According to PBEsol, Rb$_{2}$K$_{2}$AuBr$_{2}$Cl (No. 10) (+1.2% biaxial strain in the (001) plane) has a mean in-plane stress σ$_{∥}$ (positive = tensile) of 0.210 GPa.
According to r2SCAN, SrAsF (No. 63) has an average volume per atom of 20.8 Å3/atom.
According to TASK, Fe$_{4}$SiGe$_{3}$ (No. 229) (remark: doubtful) has an average DOS within approximately ±0.2 eV of the Fermi level of 0.252 states/eV per atom.
According to HSE06, Ni$_{7}$Au$_{2}$ intermetallic (No. 189) has a calculated VBM–CBM gap of 0.00 eV.
At the r2SCAN level, La$_{5}$CSe$_{4}$ (No. 79) shows an a of 9.484 angstrom, a cell length c of 6.049 angstrom, a crystal density of 6.242 g/cc and a mean nearest-neighbor separation of 2.826 angstrom.
At the HSE06 level, Eu$_{2}$MgH$_{6}$ (europium magnesium hydride) (No. 164) shows a calculated VBM–CBM gap of 1.56 eV.
At the TASK level, B20 PtAl (No. 198) (-1.6% uniaxial strain along [001]) shows an average DOS within approximately ±0.2 eV of the Fermi level of 0.165 states/eV per atom.
According to PBEsol, VW$_{3}$O$_{8}$ (vanadium tungsten oxide) (No. 71) (-1.2% uniaxial strain along [001]) (remark: doubtful: the cell isn't fully relaxed) has an average DOS within approximately ±0.4 eV of the Fermi level of 0.421 states/eV per atom, a maximum site-projected spin moment of 0.000 μB, a strain energy per atom of 4.910 meV atom⁻¹ and a uniaxial stress (+ tensile, − compressive) of -6.370 GPa.
According to r2SCAN, nickel digermanide (NiGe$_{2}$) (No. 64) (+1.5% shear strain between [100] and [010]) has an average DOS within approximately ±0.4 eV of the Fermi level of 0.353 states/eV per atom, a strain energy per atom of 0.374 meV atom⁻¹ and a shearing stress of 0.543 GPa.
According to r2SCAN, In$_{2}$Ga$_{2}$BAs$_{5}$ (No. 160) has an a of 4.022 angstrom, a cell length c of 49.81 angstrom, a crystal density of 5.387 g/cc, a mean nearest-neighbor separation of 2.384 angstrom, a minimum first-shell coordination distance d$_{min}$ of As of 2.052 angstrom and a maximum first-shell bond length around arsenic of 2.633 angstrom.
At the PBEsol+DMFT level, Cr$_{2}$VNb$_{2}$N$_{5}$ (chromium vanadium niobium nitride) (No. 2) (C2/m order) shows a calculated VBM–CBM gap of 0.00 eV.
According to HSE06, GeSiO4 (F-43m) has a lowest ω$_{opt}$(Γ) (< 0 if imaginary) of -120.0 cm-1.
At the r2SCAN level, MgMo$_{5}$Te$_{8}$ (magnesium molybdenum telluride) (No. 216) (remark: doubtful: the gap is so narrow that the bands may be inverted) shows a conduction-band effective mass of 1.42 m_e.
At the HSE06 level, KAlTe$_{2}$ (potassium aluminum telluride) (No. 15) shows a B$_{0}$ of 12 GPa.
At the r2SCAN level, TiNb$_{9}$ intermetallic (No. 123) shows an average volume per atom of 17.9 Å3/atom.
At the HISS+SOC level, Pd6AuAg (P4/mmm) (on the lattice of Pd6AuCu) shows a calculated VBM–CBM gap of 0.00 eV.
At the PBEsol level, TaTi3Co12 (Immm) (at 1.5 GPa) shows a magnetic moment per atom of 0.67 Bohr magnetons per atom.
According to EAM (force field), Co$_{4}$PtNi$_{3}$ intermetallic (No. 12) (-2.25% biaxial strain in the (100) plane) has a strain energy per atom of 13.82 meV atom⁻¹ and a mean in-plane stress σ$_{∥}$ (positive = tensile) of -9.205 GPa.
At the PBEsol level, C$_{4}$H$_{3}$RuO$_{4}$P (No. 9) (remark: doubtful: it includes the strain energy of another functional's geometry) shows a ΔH$_{f}$ of -0.44 eV per atom.
According to GW (G₀W₀@r²SCAN), B2SbAs (Cm) (+3% uniaxial strain along [100]) has a calculated VBM–CBM gap of 1.16 eV.
At the HSE06 level, CrPt$_{4}$CoP (chromium platinum cobalt phosphide) (No. 123) shows a calculated VBM–CBM gap of 0.00 eV.
According to HSE06, Ca$_{2}$Zn$_{5}$Al$_{2}$ intermetallic (No. 123) (on the lattice of Ca2Ag5Al2) has a calculated VBM–CBM gap of 0.00 eV.
According to optB88-vdW, Cr$_{2}$S$_{3}$Se (No. 156) (+1% biaxial strain in the (0001) plane) has an average volume per atom of 17.5 Å3/atom.
According to PBEsol, Li$_{3}$AcAs$_{2}$ (lithium actinium arsenide) (No. 164) has an average volume per atom of 19.9 Å3/atom.
In experiments on unstrained WP2 (Cmc21), the band gap is 0 eV (a metal, no gap). At the HSE06 level, tungsten diphosphide (WP$_{2}$) (No. 12) (+1.12% shear strain between [010] and [100]) shows a calculated VBM–CBM gap of 0.00 eV.
At the TM level, Au4Ga4Se7Te (P3m1) (remark: doubtful: it includes the strain energy of another functional's geometry) shows a ΔH$_{f}$ of 0.02 eV per atom.
At the MACE-MPA-0 (machine-learned potential) level, TaCo$_{2}$B (tantalum cobalt boride) (No. 14) shows a shear modulus (VRH average) of 115.6 GPa, an aggregate Young's modulus Y (VRH) of 305.8 GPa, an isotropic Poisson ratio (VRH) of 0.323, a v$_{L}$ (polycrystal) of 6.093 km/s, a speed of sound (shear waves, polycrystal) of 3.119 km/s and an elastic Debye temperature θ$_{D}$ of 470.4 K.
At the PET-OMAD-S (machine-learned potential) level, Cd$_{3}$GeS$_{3}$Te (No. 38) (-3% biaxial strain in the (001) plane) shows a strain energy per atom of 6.804 meV atom⁻¹ and a mean in-plane stress σ$_{∥}$ (positive = tensile) of -1.462 GPa.
As measured, unstrained Ga0.5In0.5As (alloy, F-43m) has a band gap of 0.75 eV. At the PBEsol level, InGaAs$_{2}$ (indium gallium arsenide) (No. 156) (on the lattice of InGaP2) shows a calculated direct band gap of 0.147 eV.
At the PBEsol level, BaY$_{2}$Se$_{3}$ (barium yttrium selenide) (No. 164) (C2/m order) shows an average DOS within approximately ±0.4 eV of the Fermi level of 0.425 states/eV per atom.
According to LDA, NbPtSTe$_{3}$ (No. 156) (remark: doubtful: it includes the strain energy of another functional's geometry) has a ΔH$_{f}$ of -0.43 eV per atom.
According to r2SCAN, magnesium fluorozirconate (MgZrF$_{6}$) (No. 123) (P4/mmm order with 67% unlike pairs) has a configurational energy (Fm$\bar{3}$m ordering taken as zero) of 87.65 meV atom⁻¹.